- In3AlN4 in No. 156: DFT-r2SCAN unit-cell parameter a 3.430 Å, unit cell dimension c 11.21 Å, crystallographic density D_x 6.217 g/cm3, mean nearest-neighbour (NN) spacing 2.051 Å
- GaIn3O6 in No. 8: DFT (LDA) (remark: doubtful) direction-averaged hole mass m_h (harmonic mean) 1.411 m_0
- AgInCl4 in No. 12, biaxial ε_∥ = -1.5%, (100) plane: DFT-HSE06 calculated lowest direct band-gap energy E_dir 2.808 eV
- InBAsSb in No. 160, at p = 2 GPa: PET-OMat-S (machine-learned potential) cell volume per atom 21.1 A^3/atom
- KNaH2Te2 in No. 6: GW (G0W0@PBE) calculated lowest direct band-gap energy E_dir 3.755 eV
- SnS2, 2D sheet: DFT-PBE minimum optical phonon frequency ω_min at the Γ point (imaginary modes negative) 186.0 1/cm
- GaAlP2 in No. 8: r2SCAN+D3(BJ) direction-averaged hole mass m_h (harmonic mean) 0.375 m_0
- SrCaO2 in No. 187: rigid-ion Morse (force field) cell volume per atom 15.3 A^3/atom
- VO2 in I4/mmm: DFT-PBEsol DOS near E_F (about ±0.4 eV) 0.521 states/eV per atom, spin polarisation in the vicinity of the Fermi level 42.11 %, largest single-site spin moment (m_max) 0.959 μB
- Hf6TaNbC8 in No. 12, -4.5% biaxial strain in (001), no Poisson relaxation: DFT-r2SCAN DOS near E_F (about ±0.4 eV) 0.198 states/eV per atom, average in-plane stress (σ_xx + σ_yy)/2 (tensile > 0) -37.43 GPa
- ZrWMo4N6 in No. 156, +2.4% [1-100] uniaxial strain: PET-MAD-S 1.6 (machine-learned potential) strain energy per atom 5.792 meV atom⁻¹, uniaxial stress (+ tensile, − compressive) 7.359 GPa
- Li2PdGa in No. 216: rSCAN cell volume per atom 13.8 A^3/atom
- TiSiC2 in No. 186: PET-OMat-S+D3(BJ) (machine-learned potential) (remark: without LO-TO splitting) highest-frequency Γ mode without LO–TO splitting 801 1/cm
- NaYCr3O8 in No. 156: PBE+U largest single-site spin moment (m_max) 2.270 μB
- GaAl2Sb3 in No. 8: DFT-HSE06 calculated bandgap 1.40 eV
- demicheleite-(Cl) (BiSCl), biaxial ε_∥ = +0.5%, (001) plane: DFT (LDA) cell volume per atom 24.4 A^3/atom; vs observed: unstrained BiSCl (Pnma): volume = 25.79 Å³/atom (diffraction)
- TaSi2C3 in No. 156: PET-OMAD-S (machine-learned potential) (remark: doubtful: it includes the strain energy of another functional's geometry) enthalpy of formation 0.47 eV per atom
- YLuSi2O7 in No. 5: MACE-MPA-0+D3(BJ) (machine-learned potential) cell volume per atom 12.8 A^3/atom
- CdHgI4 in No. 115: r2SCAN+rVV10 conduction-band effective mass 0.25 m_0
- CoIn3 in No. 136: DFT-PBEsol DOS near E_F (about ±0.4 eV) 0.436 states/eV per atom
- BaSrHf2O6 in P4/mmm, P4/mmm order with 33% unlike pairs: DFT (LDA) cell volume per atom 13.7 A^3/atom
- Cu4NCl in No. 215: DFT-PBE (remark: doubtful) direction-averaged hole mass m_h (harmonic mean) 1.235 m_0
- LaCoP4 in No. 55: DFT-PBE calculated lowest unoccupied minus highest occupied band energy on the Brillouin-zone sampling grid (can exceed the band gap, 0 if smaller than 0.1 eV) 0.00 eV
- AgCu3O8 in Amm2: MACE-MPA-0 (machine-learned potential) (remark: doubtful: it relaxed to a cell whose proportions differ from the given one's by over 8%; without LO-TO splitting) highest-frequency Γ mode without LO–TO splitting 521 1/cm